DFT results

crystal & space group & method & volume [A^3/atom] & experiment \\
\hline
Zr2MnGa & P4/mmm & r2SCAN meta-GGA & 18.9 & - \\
tetragonal Ca$_4$Zn$_3$In & I4/mmm & r2SCAN meta-GGA & 25.5 & - \\
Mn2GaN & P63/mmc & r2SCAN meta-GGA & 12.0 & - \\
LaIr2SnP & P4/nmm & r2SCAN meta-GGA & 19.0 & - \\
PrSb5O12 & R-3m & r2SCAN meta-GGA & 14.0 & - \\
monoclinic Ca$_3$USc$_2$As$_6$ & C2/m & r2SCAN meta-GGA & 23.9 & - \\
hexagonal AcPd$_2$Al$_3$ & P6/mmm & r2SCAN meta-GGA & 19.4 & - \\
tetragonal La$_2$Pd$_3$Al$_4$Si & P$\bar{4}$m2 & r2SCAN meta-GGA & 19.6 & - \\
Ba3CaPb2 & Ibam & r2SCAN meta-GGA & 44.0 & - \\
monoclinic Rb$_2$LaDyS$_4$ & P2/m & r2SCAN+rVV10 & 28.6 & - \\
Ca2Sc2Bi2As & I4/mmm & r2SCAN+rVV10 & 29.1 & - \\
orthorhombic SrLaIn$_6$ & Pmm2 & r2SCAN meta-GGA & 28.2 & - \\
YSc2HfN4 & P2/m & r2SCAN meta-GGA & 12.2 & - \\
orthorhombic LaCuGa$_2$ & Cmmm & r2SCAN meta-GGA & 20.4 & - \\
tetragonal BaCu$_4$Al$_2$ & I4/mcm & r2SCAN meta-GGA & 17.2 & - \\
tetragonal Ca$_6$As$_3$O$_2$ & I4/mmm & r2SCAN meta-GGA & 22.4 & - \\
monoclinic Na$_3$LiZr$_2$O$_6$ & C2/m & r2SCAN meta-GGA & 11.9 & - \\
BeCr2S4 & Fd-3m & r2SCAN meta-GGA & 16.2 & - \\
orthorhombic Sr$_2$Ag$_4$In$_5$ & Immm & r2SCAN meta-GGA & 24.4 & - \\
tetragonal LaMgRhSi$_2$ & I$\bar{4}$m2 & r2SCAN meta-GGA & 18.9 & - \\
tetragonal Fe$_3$Co & I4/mmm & r2SCAN meta-GGA & 11.4 & - \\
triclinic Au$_7$In$_3$ & P$\bar{1}$ & r2SCAN meta-GGA & 19.8 & Au7In3 (P-3): volume = 18.32 Å³/atom (diffraction) \\
monoclinic LiCuF$_3$ & Cc & r2SCAN+U & 10.3 & - \\
Ca3Pd2Pt & Cmmm & r2SCAN meta-GGA & 21.2 & - \\
Y3Pd2PtIn3 & P-62m & r2SCAN meta-GGA & 21.8 & - \\
tetragonal TlAcTa$_2$O$_7$ & P4/mmm & r2SCAN meta-GGA & 15.5 & - \\
orthorhombic SrCuF$_4$ & Cmc2$_1$ & r2SCAN meta-GGA & 13.6 & SrCuF4 (I4/mcm): volume = 14.16 Å³/atom (diffraction) \\
monoclinic MnPd$_4$Au & C2/m & r2SCAN meta-GGA & 15.3 & - \\
tetragonal Co$_2$ZnGa & P4/mmm & r2SCAN meta-GGA & 11.8 & - \\
orthorhombic CaZn$_5$Ga$_2$ & Immm & r2SCAN meta-GGA & 17.4 & - \\
Sr4InBi8 & Pmm2 & r2SCAN+rVV10 & 33.7 & - \\
orthorhombic Y$_3$IrAg & Fmmm & r2SCAN meta-GGA & 24.5 & - \\